Computed values

[PBEsol] KCoF3 (P4/mmm, no. 123): electronic density of states near the Fermi level (within about 0.4 eV) = 0.691 states/eV per atom, maximum local spin moment = 2.633 μB; vs lab value: ordered moment 3.33 μB (powder, for Co, neutron diffraction)
[PBEsol] MoP2 (Pa-3): electronic density of states near the Fermi level (within about 0.4 eV) = 0.929 states/eV per atom, spin polarization near E_F = 26.64 %, maximum local spin moment = 1.454 μB, energy difference ΔE with respect to the C2/m phase = 839.6 meV per atom
[r²SCAN-L] Cu5In2 (Cccm, no. 66), cell parameters taken from Ag5In2 (remark: doubtful: a control may not isolate what it is meant to, or may not be quite as described): electronic density of states near the Fermi level (within about 0.4 eV) = 0.359 states/eV per atom
[HSE06+D3(BJ)] Pt5S3Se6Te (P3m1, no. 156): electronic density of states near the Fermi level (within about 0.4 eV) = 0.190 states/eV per atom
[r²SCAN+SOC] Ca3PtPd8 (R-3m, no. 166): electronic density of states near the Fermi level (within about 0.4 eV) = 0.576 states/eV per atom
[r²SCAN+D3(BJ)] ZrWMo2S8 (P-6m2, no. 187): electronic density of states near the Fermi level (within about 0.4 eV) = 0.135 states/eV per atom
[PBEsol] MnPd7 (I4/mmm, no. 139) (remark: doubtful): electronic density of states near the Fermi level (within about 0.4 eV) = 1.194 states/eV per atom
[r2SCAN] Cu2PtNiAl4 (Fmm2, no. 42): electronic density of states near the Fermi level (within about 0.4 eV) = 0.231 states/eV per atom, energy difference ΔE with respect to the P4/mmm ordered configuration = -12.10 meV per atom
[PBEsol+SOC] MnAu2Al (Pmmm, no. 47): electronic density of states near the Fermi level (within about 0.4 eV) = 0.484 states/eV per atom, maximum local spin moment = 3.635 μB, largest single-atom μ_orb (magnitude) = 0.018 μB
[PBEsol] Hf5Si3 (P6_3/mcm, no. 193), cell parameters taken from Ti5Si3: electronic density of states near the Fermi level (within about 0.4 eV) = 0.397 states/eV per atom
[r2SCAN] V3IrNi3Si5 (R3m): electronic density of states near the Fermi level (within about 0.4 eV) = 0.425 states/eV per atom, spin polarization near E_F = 5.77 %, maximum local spin moment = 0.982 μB
[HSE06] MnCuCo4Sn2 (P4/mmm, no. 123), (001) biaxial strain, ε = -0.75% (remark: doubtful: the cell isn't fully relaxed): electronic density of states near the Fermi level (within about 0.4 eV) = 0.311 states/eV per atom, spin polarization near E_F = -24.93 %, maximum local spin moment = 4.042 μB, E_strained − E_unstrained = 0.499 meV per atom, average in-plane normal stress (+ tensile, − compressive) = -0.191 GPa
[LDA] InAs4Al2N7 (R3m, no. 160), cell parameters taken from InGa4Al2N7: electronic density of states near the Fermi level (within about 0.4 eV) = 0.278 states/eV per atom
[PBEsol] InBi (P2/m, no. 10), P2/m-ordered, unlike-pair fraction 50%: electronic density of states near the Fermi level (within about 0.4 eV) = 0.466 states/eV per atom
[PBEsol] MnFe11Pt2Pd2 (Amm2, no. 38): electronic density of states near the Fermi level (within about 0.4 eV) = 1.141 states/eV per atom, spin polarization near E_F = -33.91 %, maximum local spin moment = 3.208 μB
[r2SCAN] ZrNbGaC (P3m1, no. 156): electronic density of states near the Fermi level (within about 0.4 eV) = 0.332 states/eV per atom
[r2SCAN] HfTiPd4 (Pmma, no. 51) (remark: doubtful: it relaxed to a cell whose proportions differ from the given one's by over 8%): electronic density of states near the Fermi level (within about 0.4 eV) = 0.561 states/eV per atom, energy difference ΔE with respect to the Cmmm ordered configuration = -2.953 meV per atom
[rVV10] Ga2Al3B3P8 (P-6m2, no. 187): electronic density of states near the Fermi level (within about 0.4 eV) = 0.334 states/eV per atom
[WC] Zr4TiTaN6 (Amm2, no. 38): electronic density of states near the Fermi level (within about 0.4 eV) = 0.341 states/eV per atom
[rSCAN] Ni3C (Pnma, no. 62): electronic density of states near the Fermi level (within about 0.4 eV) = 0.639 states/eV per atom
[WC] CsMnFeCl6 (P-31m): electronic density of states near the Fermi level (within about 0.4 eV) = 0.564 states/eV per atom, spin polarization near E_F = -22.66 %, maximum local spin moment = 4.250 μB
[MS-PBEl] In3AsSb2 (P-3m1, no. 164), P-3m1-ordered, unlike-pair fraction 33%: electronic density of states near the Fermi level (within about 0.4 eV) = 0.525 states/eV per atom
[r²SCAN+D3(BJ)] Mo2Re2S5Te3 (P3m1): electronic density of states near the Fermi level (within about 0.4 eV) = 0.411 states/eV per atom
[PBEsol] Pt2PdMn3 (P3m1, no. 156), ferromagnetic: electronic density of states near the Fermi level (within about 0.4 eV) = 1.232 states/eV per atom, spin polarization near E_F = 22.48 %, maximum local spin moment = 3.542 μB
[r2SCAN] U3O8 (P-31m, no. 162) (remark: doubtful): electronic density of states near the Fermi level (within about 0.4 eV) = 0.501 states/eV per atom, spin polarization near E_F = 87.00 %
[PBEsol] InCuS (R-3m, no. 166) (remark: doubtful: the k-mesh, or the interpolation on it, may be too coarse): electronic density of states near the Fermi level (within about 0.4 eV) = 0.349 states/eV per atom
[MS1] TaNb2MoS8 (Pmm2, no. 25), P = 1.5 GPa: electronic density of states near the Fermi level (within about 0.4 eV) = 0.537 states/eV per atom
[BEEF-vdW] WTiSSe3 (C2/m, no. 12), P = 2 GPa: electronic density of states near the Fermi level (within about 0.4 eV) = 0.573 states/eV per atom
[vdW-DF3-opt1] BaSr2CaMg4Co4Ga8 (I4/mmm, no. 139): electronic density of states near the Fermi level (within about 0.4 eV) = 0.564 states/eV per atom
[r2SCAN] V4S2Te3Se3 (Pm, no. 6): electronic density of states near the Fermi level (within about 0.4 eV) = 0.355 states/eV per atom, spin polarization near E_F = 6.83 %, maximum local spin moment = 1.171 μB
[LDA] RuIn2 (P4/mmm, no. 123): electronic density of states near the Fermi level (within about 0.4 eV) = 0.493 states/eV per atom
[PBEsol] In2Au4BiSb (Amm2, no. 38): electronic density of states near the Fermi level (within about 0.4 eV) = 0.379 states/eV per atom